Calculated properties

Zr2Ni2GeSb (space group I-42d), (110) facet, 6.3 Å film by HSE06 (remark: doubtful: it includes the strain energy of another functional's geometry) → surface energy σ 1.71 J/m²
VSnO4 (space group I41md), (110) facet, 6.9 Å film by r2SCAN → mean nearest-neighbor separation 1.877 Å, film thickness measured between the outermost atomic centers 6.492 Å, min. internuclear distance 1.748 Å
Cu3Au-type PtNi3, Ni-site vanadium, 1 in 24 by r2SCAN (remark: doubtful) → a-axis lattice constant 3.629 Å, average distance from the impurity site to the 12 nearest atoms 2.566 Å, relative change in volume per atom 0.391 %
YNbAsO (space group P4/nmm), (100) facet, 9.8 Å film by HSE06 → density of states N(E) averaged over approximately EF ± 0.2 eV 0.316 states/eV per atom
Ca3PdAg2 (space group P4/mmm) by vdW-DF-cx → density of states N(E) averaged over approximately EF ± 0.4 eV 0.556 states/eV per atom
Hf2ZrIrAu2Al3 (space group Amm2), Ti_{Zr}, 1 in 4 by PBEsol → density of states N(E) averaged over approximately EF ± 0.4 eV 0.563 states/eV per atom
La2Pd3AuAs4 (space group P-4m2), neutral La vacancy, 30-atom cell, from the pure elements by HSE06 (remark: doubtful: it includes the strain energy of another functional's geometry) → E_f 4.87 eV
RbNaS (space group P4/nmm), K_{Na}, 1 in 8 by r2SCAN → a-axis lattice constant 4.743 Å, length of lattice vector c 7.611 Å, average distance from the impurity site to the 4 nearest atoms 2.970 Å, relative change in volume per atom 2.995 %
InCuGa2O4 (space group P-1) by BEEF-vdW → density of states N(E) averaged over approximately EF ± 0.4 eV 0.106 states/eV per atom
ordered Li2RhAl0.75Ga0.25 (space group P-43m) by SCAN+rVV10 → power reflection coefficient at 589 nm 68.76 %, refractive index n (λ = 589 nm) 1.797, refractive index n (λ = 193 nm) 1.164, extinction coefficient at 193 nm 1.154
TeSe2 (space group R-3m), atomically thin sheet, 3 layers by HSE06+D3 → IP 5.82 eV
SbS2 (space group C2/m), atomically thin sheet, 2 layers by rVV10 → EA 3.79 eV
Pb7Se6Te (space group P-1) by r2SCAN → a-axis lattice constant 6.241 Å, lattice constant b 7.630 Å, length of lattice vector c 9.847 Å
Ti2GaC MAX phase, Mn_{Ga}, 1 in 8 by r2SCAN → density of states N(E) averaged over approximately EF ± 0.4 eV 0.427 states/eV per atom, DOS spin polarization near EF 4.43 %, total magnetization of the cell 3.775 μB, largest on-site spin moment 4.169 μB
MoRu6Al5 (space group Immm), Ir_{Ru} (next to 7 Al and 1 Mo), 1 in 12 by PBEsol (remark: doubtful: it relaxed to a cell whose proportions differ from the given one's by over 8%) → density of states N(E) averaged over approximately EF ± 0.4 eV 0.467 states/eV per atom
AlNbCN (space group P3m1), Va_{Nb}^{0} (next to 4 C), 36-atom cell by PBEsol → density of states N(E) averaged over approximately EF ± 0.4 eV 0.322 states/eV per atom
CsSrBiBr6 (space group P312) by PBEsol (remark: without LO-TO splitting) → highest optical phonon frequency at Γ 160 1/cm
Sc2Pd3Au4 (space group C2/m) by PBEsol → enthalpy of formation -0.69 eV atom⁻¹
V2AlC MAX phase (space group P63/mmc), Bi_{V}, 1 in 16 by AM05 → density of states N(E) averaged over approximately EF ± 0.4 eV 0.601 states/eV per atom
SrYAuSe3, (010) film, about 8 Å thick (on the ordered crystal's own axes), with S for the outermost Se by GAM → IP 5.46 eV
TaB (space group Fm-3m) by MS-PBEl → volume per atom 12.0 A^3/atom; vs lab value: TaB (Cmcm): volume = 11.21 Å³/atom (diffraction)
HfPd2Au (space group P4/mmm), (110) facet, 9.7 Å film by BLYP (remark: doubtful: it includes the strain energy of another functional's geometry) → surface energy σ 0.71 J/m²
Ca3Pd2Au (space group P4/mmm) by SCAN+rVV10 (remark: doubtful) → density of states N(E) averaged over approximately EF ± 0.2 eV 0.382 states/eV per atom
ZrSnS3Se (space group Pmn21), In_{Sn}, 1 in 4 by rVV10 → calculated HOMO-LUMO gap 0.000 eV
LaAuZn2Ge (space group I4mm), (100) facet, 8.5 Å film by r2SCAN → density of states N(E) averaged over approximately EF ± 0.2 eV 0.457 states/eV per atom
Cd2ZnTe3 (space group C2), (100) surface, 20.2 Å film by bond-order (force field) → surface energy σ 0.63 J/m²
Ni2CuAl2 (space group R3m), (11-20) facet, 5.3 Å film by PBEsol → surface energy σ 1.78 J/m²
YRhPdIn (space group F-43m), (110) surface, 7.0 Å film by HISS → E_vac − EF 3.67 eV
Ba2CaWO6 (space group C2/m), (010) surface, 11.8 Å film by WC → EA 2.07 eV
MnFe2Rh9 (space group P4/mmm), Va_{Rh}^{0} (site 1 of 4), 48-atom cell by r²SCAN+rVV10 (remark: not the ground state; doubtful) → total magnetization of the cell 47.69 μB
CoPdNi3 (space group R3m), (11-20) surface, 6.3 Å film by PBEsol → E_vac − EF 4.63 eV
Y5Al3C4 (space group P4/mbm), P substituting for C (next to 1 Al), 1 in 16 by BLYP (remark: doubtful: it includes the strain energy of another functional's geometry) → substitution energy E_sub -0.47 eV